DFT results

LaCoC2 (Amm2) / BEEF-vdW (remark: doubtful: it includes the strain energy of another functional's geometry) / formation energy -0.31 eV per atom
InGa₃AsBi₃ (R3m), on the lattice of InGa3AsSb3 / r2SCAN meta-GGA / lowest zone-center optical phonon frequency (negative if imaginary) 16.94 cm^-1
KMg2Cd2As3 (R-3m) / HSE06 hybrid DFT / computed lowest direct bandgap 0.833 eV / harmonic average of the effective mass of holes over crystal directions 0.141 m0
InGaAl₂Sb₄ (indium gallium aluminum antimonide) (Cm) / DFT (PBEsol) / harmonic average of the effective mass of holes over crystal directions 0.089 m0 / shear modulus (VRH average) 27.06 GPa / Young's modulus (Voigt–Reuss–Hill average) 68.81 GPa / Voigt-Reuss-Hill Poisson ratio ν_VRH 0.271 / empirically estimated Vickers hardness 4.087 GPa
MoIr (P4/mmm) / SevenNet-l3i5 (machine-learned potential) / lowest zone-center optical phonon frequency (negative if imaginary) 84.27 cm^-1
KAlS₂ (potassium aluminum sulfide) (P4̄m2) / HSE06 hybrid DFT / computed lowest direct bandgap 3.230 eV
Y₃ScAs₃S (Amm2) / DFT (PBEsol) / bulk modulus B 88 GPa
CsYCdBr6 (P312) / PET-OMAD-S+D3(BJ) (machine-learned potential) (remark: doubtful: it relaxed to a cell whose proportions differ from the given one's by over 8%) / formation energy -1.76 eV per atom
PbHgS2 (Pmc21), on the lattice of CdHgS2 / HSE06 hybrid DFT / computed lowest direct bandgap 1.482 eV
Mg-Co-Ga compound MgCoGa (I4mm), on the lattice of MgRuGa / DFT-LDA / density of states within about 0.2 eV of the Fermi energy 0.597 states/eV per atom / mean carrier speed at the Fermi energy 3.813 10⁵ m/s / spin polarization around the Fermi energy -3.87 % / maximum site-projected spin moment 0.603 μ_B
CsK₃H₄ (cesium potassium hydride) (I4/mmm), at 4.5 GPa / r2SCAN meta-GGA / relative volume change -20.38 %
CsCuCl2 (R-3m) / r2SCAN meta-GGA (remark: without LO-TO splitting) / highest phonon wavenumber at q = 0 (without LO–TO splitting) 418 cm^-1
Ta-Co-Cu compound TaCoCu₄ (F4̄3m), on the lattice of TaIrCu4 / HSE06 hybrid DFT (remark: without LO-TO splitting) / highest phonon wavenumber at q = 0 (without LO–TO splitting) 388 cm^-1
Rb₂KTeH (P4/mmm) / SG4 / Θ_D (elastic) 183.2 K
RbTaF₆ (rubidium tantalum fluoride) (Fm3̄m), +3% uniaxial strain along [111], other dimensions held / DFT (PBEsol) / lowest zone-center optical phonon frequency (negative if imaginary) 30.16 cm^-1 / orientationally averaged electronic relative permittivity ε_r,∞ 1.687 / polarization-averaged long-wavelength refractive index 1.299 / double refraction (n_e − n_o) 0.002
wurtzite GaP, +1.5% biaxial strain in the (11-20) plane / rMS-RPBEl / mean atomic volume 21.3 Å^3/atom [experiment: unstrained GaP (F-43m): volume = 20.24 Å³/atom (diffraction)]